Calculated properties

| Formula | Space group | Case | Theory | Remark | Result | observed |
|---|---|---|---|---|---|---|
| MnP-type PdSn | - | uniaxial strain ∥ [100]: -0.75% | PET-MAD-S 1.6 (machine-learned potential) | - | average volume per atom 20 A^3/atom | unstrained PdSn (Pnma): volume = 18.74 Å³/atom (diffraction) |
| W₂S₂SeTe | - | 2D slab | GW (G0W0@r2SCAN) | - | calculated E_g^dir 2.323 eV | - |
| NiPtBi2O8 | P2/m | - | DFT-PBEsol | - | E_f -0.8 eV per atom | - |
| SrZnGe₂O₆ | R3̄ | - | rigid-ion Morse (force field) | - | average volume per atom 13 A^3/atom | - |
| Zr8In4Cd3Ga | I4/mmm | - | vdW-DF3-opt2 | doubtful: it includes the strain energy of another functional's geometry | E_f -0.3 eV per atom | - |
| LuSbO₃ | R3m | - | PBEsol+D3(BJ) | - | effective mass of electrons 0.64 m_e | - |
| Zr₃MoRu₂Si₃ | Amm2 | uniaxial strain ∥ [001]: -0.5% | DFT-PBEsol | - | average volume per atom 16 A^3/atom | - |
| Cu₅Sn | Cmmm | at 4 GPa | DFT-PBEsol | - | average volume per atom 13 A^3/atom | - |
| L12 Fe₃Ge | - | (001) in-plane biaxial strain of +3% | PBEsol+DMFT | - | largest persistent d-electron local moment in the paramagnet 2.100 μB; max. d-shell μ_inst 2.474 μB | - |
| HP1-silicon(IV) sulfide | - | [001] axis strained by -3.6%, remaining dimensions unchanged | HSE06+D3 | - | effective mass of electrons 0.61 m_e | - |
| WTaMoRu₅ | Cm | - | DFT-PBEsol | - | calculated bandgap 0.0 eV | - |
| Cr₃In | Pm3̄n | - | DFT-PBEsol | - | mean density of states in a window of roughly ±0.2 eV centred on E_F 0.851 states/eV per atom | - |